KAu(IO3)4 (P1) was studied in r2SCAN meta-GGA, where its energy separation ΔE to the next valence band equals 0.01 eV.
Within r2SCAN meta-GGA, CoIr (Pnma) is found to have an E_f of 0.05 eV per atom.
Within r2SCAN meta-GGA, Sr3Co2IrO9 (C2) is found to have a ⟨μ_spin(Co)⟩ including induced moments of 3.64 μ_B and a ⟨μ_spin(Ir)⟩ including induced moments of 2.9 μ_B.
Mn4O3F5 (Imm2) was studied in r2SCAN+U, where its bulk modulus B equals 125 GPa.
CsPu3F10 (C2/m) was studied in r2SCAN+U, where its E_f equals -4.01 eV per atom.
Within r2SCAN meta-GGA, Y12Fe5C15 (P-62m) is found to have an E_f of -0.40 eV per atom.
BaNiRhZn (R3m) was studied in r2SCAN meta-GGA, where its unscreened Drude plasma frequency ħω_p equals 3.82 eV, its smallest eigenvalue of the unscreened plasma frequency tensor equals 2.10 eV, its position of the lowest plasmon resonance equals 5.86 eV, its absorptance averaged over the solar spectrum in the opaque limit equals 47 %, its T_vis of a 10 nm film equals 30 % and its width of the hyperbolic region equals 0.10 eV.
AlH2Cl3 (Cmcm) was studied in r2SCAN+rVV10, where its nearest-neighbour H–H distance equals 0.75 Å and its nearest-neighbour bond length d(Al–Cl) equals 2.10 Å.
Within r2SCAN meta-GGA, Rb2Ga2Sb2O7 (P-3m1) is found to have a Ga NQCC (absolute value) of 6.04 MHz, a Ga NQR frequency ν_NQR (highest line) of 3.02 MHz, a Vzz at the Sb nucleus of -33.4 ×10²¹ V/m², an asymmetry parameter of the electric field gradient at Sb of 0.00, a Sb NQCC (absolute value) of 438 MHz and a Sb NQR frequency ν_NQR (highest line) of 131 MHz.
Within r2SCAN meta-GGA, Mn3Ni4Ge4 (Immm) is found to have a Ni magnetic moment of 0.11 μ_B.
Within r2SCAN meta-GGA, delafossite copper gallium oxide (R-3m) is found to have a shear modulus G of 65.9 GPa, a Young's modulus (Y) of 176 GPa, a Poisson's ratio (μ) of 0.33, a mass density of 6.30 g/cm³, a hydrostatic bulk modulus of 166 GPa and a universal anisotropic index of 2.4. As measured, it has a density of 6.034 g/cm³ (X-ray) and a bulk modulus of 202 GPa (delafossite, powder).
Within r2SCAN+rVV10, C20H28CuN10O8 (P-1) is found to have a Vzz at the Cu nucleus of -7.43 ×10²¹ V/m², an asymmetry parameter of the electric field gradient at Cu of 0.07, a Cu NQCC (absolute value) of 39.5 MHz and a Cu NQR frequency ν_NQR (highest line) of 19.8 MHz.
Within r2SCAN meta-GGA, SrCa2Zn2In2 (R-3m) is found to have a Vzz at the Sr nucleus of -1.37 ×10²¹ V/m², an asymmetry parameter of the electric field gradient at Sr of 0.00, a Sr NQCC (absolute value) of 10.1 MHz, a Sr NQR frequency ν_NQR (highest line) of 1.68 MHz, a Vzz at the Ca nucleus of 1.13 ×10²¹ V/m² and an asymmetry parameter of the electric field gradient at Ca of 0.00.
Y4NbN5 (I4) was studied in r2SCAN meta-GGA, where its Re εr at 633 nm wavelength equals 1.1 and its Im(ε) at 633 nm equals 2.3.
RbTa2Se4 (C2/m) was studied in r2SCAN+rVV10, where its Vzz at the Rb nucleus equals -8.11 ×10²¹ V/m², its asymmetry parameter of the electric field gradient at Rb equals 0.20, its Rb NQCC (absolute value) equals 26.2 MHz, its Rb NQR frequency ν_NQR (highest line) equals 13.2 MHz, its Vzz at the Ta nucleus equals 9.00 ×10²¹ V/m² and its asymmetry parameter of the electric field gradient at Ta equals 0.62.
Within r2SCAN meta-GGA, Zr2NiIr (Amm2) is found to have a width of the hyperbolic region of 0.00 eV and an interband ε2 averaged over 800–2500 nm of 42.
Mg2AgAuGa (P21/m) was studied in r2SCAN meta-GGA, where its Ga 4p electron count per atom (filled states) equals 2.8 and its occupied Ga 4p band center relative to the Fermi level equals -3.49 eV.
Within r2SCAN meta-GGA, Mg5AgAu2 (Pbam) is found to have a Fermi-level DOS including spin-orbit effects of 0.29 per eV per atom.
NASICON-type lithium zirconium phosphate (R-3c) was studied in r2SCAN meta-GGA, where its me* equals 5.10 m0.
Ni4IrSn (C2/m) was studied in r2SCAN meta-GGA, where its nearest-neighbour Ni–Ni distance equals 2.52 Å, its nearest-neighbour bond length d(Ni–Ir) equals 2.53 Å and its nearest-neighbour bond length d(Ni–Sn) equals 2.60 Å.
Y2Pd9Sb (P4/mmm) was studied in r2SCAN meta-GGA, where its absorptive part of the interband relative permittivity at 3 eV equals 19 and its absorptive part of the interband relative permittivity at 5 eV equals 9.0.
Within r2SCAN meta-GGA, W3Al (Cmcm) is found to have a small-sphere absorption in water over the 400–700 nm range of 8.9 μm²/μm³ and a small-sphere absorption in water over the 700–1350 nm range of 3.4 μm²/μm³.
Within r2SCAN meta-GGA, Ca8Pd2Zn (Cm) is found to have a Zn NQCC (absolute value) of 3.35 MHz and a Zn NQR frequency ν_NQR (highest line) of 0.977 MHz.
K3Li2Ba3Al4O2(BO3)6F (P-62c) was studied in r2SCAN meta-GGA, where its ab-plane hole mass equals 9.7 m0 and its c-axis hole effective mass equals 30 m0.
Within r2SCAN meta-GGA, Ti5Zn3 (P4/mmm) is found to have a shear modulus G of 53.6 GPa, a Young's modulus (Y) of 140 GPa, a Poisson's ratio (μ) of 0.31, a mass density of 5.68 g/cm³, a hydrostatic bulk modulus of 120 GPa and a universal anisotropic index of 5.7.
Within r2SCAN meta-GGA, FrNa2Be6(BO3)5 (C2) is found to have a me* of 0.54 m0.
ScHf5N3 (C2/m) was studied in r2SCAN meta-GGA, where its V/N equals 15.4 Å^3/atom.
V11Fe (Immm) was studied in r2SCAN meta-GGA, where its calculated Eg equals 0.00 eV.
calcium zirconate (Pbam) was studied in r2SCAN meta-GGA, where its Vzz at the Zr nucleus equals -3.68 ×10²¹ V/m², its asymmetry parameter of the electric field gradient at Zr equals 0.35, its Zr NQCC (absolute value) equals 15.7 MHz and its Zr NQR frequency ν_NQR (highest line) equals 4.59 MHz.
CsLiBaBr4 (P21/m) was studied in r2SCAN+rVV10, where its me*[010] equals 0.59 m0, its electron m* at 11° relative to the c axis equals 0.74 m0 and its conduction-band effective mass 11° off the bc-plane normal equals 1.2 m0.
Within r2SCAN+rVV10, caesium sulfide (Pnma) is found to have a me* of 0.36 m0.
Hf4PtZn3 (Pmm2) was studied in r2SCAN meta-GGA, where its C44 equals 79.3 GPa, its C55 equals 41.3 GPa and its C66 equals 115 GPa.